Compound; Space group; Case; experimental value; Theory; Remark; Result
TaGe2; #139; lattice parameters set to MoGe2 values; unstrained TaGe2 (C40, P6222): band gap 0 eV (a metal, no gap); HISS; -; calculated E_gap 0.00 eV
Sc2Zn; #63; -; -; DFT-PBEsol; -; lowest ω_opt(Γ) (< 0 if imaginary) 42.88 1/cm
NbS2H; #160; -; -; DSH; -; calculated E_gap 2.45 eV
SnSe3; P4/mmm; -; -; LAK; -; mean atomic volume 26.1 A^3/atom
HfZrMoRh; #99; external pressure of 9 GPa; -; DFT (r2SCAN); -; calculated E_gap 0.00 eV
Na2SnF6; P-31m; -; -; HSE06+BSE; -; "binding energy E_b of the lowest-energy direct exciton 2.869 eV; photon energy of the first optically allowed exciton resonance 5.344 eV; refractive index n at 589 nm with electron-hole interaction 1.471"
Hf6O; P-31m; on the lattice of Ti6O; -; r2SCAN-L; -; DOS within ~0.2 eV of E_F 0.387 states/eV per atom
Sr2TlGa3P4; Cm; -; -; DFT (r2SCAN); -; calculated E_gap 0.27 eV
Be3N2; #194; -; Be3N2 (Ia-3): band gap 3.8 eV (film, ellipsometry); GLLB-SC; -; calculated minimum direct band gap 7.112 eV
Ba2Lu2O5; #123; (001)-plane biaxial strain: +3%; -; DFT (r2SCAN); without LO-TO splitting; highest optical phonon frequency at Γ 746 1/cm
Na2PdH6; Fm-3m; +3% uniaxial strain along [001], other dimensions held; -; PET-MAD-S 1.6 (machine-learned potential); -; "elastic strain energy 1.408 meV atom⁻¹; uniaxial tensile stress (negative in compression) 1.363 GPa"
BaCaPt2O6; #38; -; -; DD-r2SCANH; -; calculated E_gap 2.57 eV